We ran r2SCAN on LiLa2PdO6 [P21/c, no. 14] and found that its V/N is 12.2 Å³/atom.
We ran r2SCAN on HfZrAuIn [P4mm, no. 99] and found that its V/N is 20.4 Å³/atom.
When KAgCO3 [Pcca, no. 54] is calculated with r2SCAN, the V/N is 14.3 Å³/atom. In the lab, KAgCO3 (Ibca) shows a volume of 14.58 Å³/atom (293 K, diffraction).
We ran r2SCAN on Zr2RuCu [P4/mmm, no. 123] and found that its V/N is 17.3 Å³/atom.
When Na2ZrGeTe4 [P2/m, no. 10] is calculated with r2SCAN+rVV10, the V/N is 28.7 Å³/atom.
When Ca3Cu8Zn [R3m, no. 160] is calculated with r2SCAN, the V/N is 15.8 Å³/atom.
When Sr4AgTi3O12 [Im-3m, no. 229] is calculated with r2SCAN, the V/N is 12.2 Å³/atom.
When MgCu4Sn-type GdMgNi4 is calculated with r2SCAN, the V/N is 14.1 Å³/atom.
We ran r2SCAN on Ca2Bi4Ti5O18 [Aea2] and found that its V/N is 12.4 Å³/atom.
When Ca2Mn12As7 [P-6] is calculated with r2SCAN, the V/N is 16.7 Å³/atom.
We ran r2SCAN on Sr2Ru2Ga2C [C2/m, no. 12] and found that its V/N is 20.8 Å³/atom.
When RbNpVBr6 [P-31c, no. 163] is calculated with r2SCAN+U+rVV10, the V/N is 36.3 Å³/atom.
We ran r2SCAN on BaNi2SbAs [P4/nmm, no. 129] and found that its V/N is 20.5 Å³/atom.
When NaEuFeH6 [F-43m, no. 216] is calculated with r2SCAN, the V/N is 9.9 Å³/atom.
We ran r2SCAN+U on GaVF3 [Pm-3m, no. 221] and found that its V/N is 14.1 Å³/atom.
When ZrFe4Ga [F-43m, no. 216] is calculated with r2SCAN, the V/N is 13.7 Å³/atom.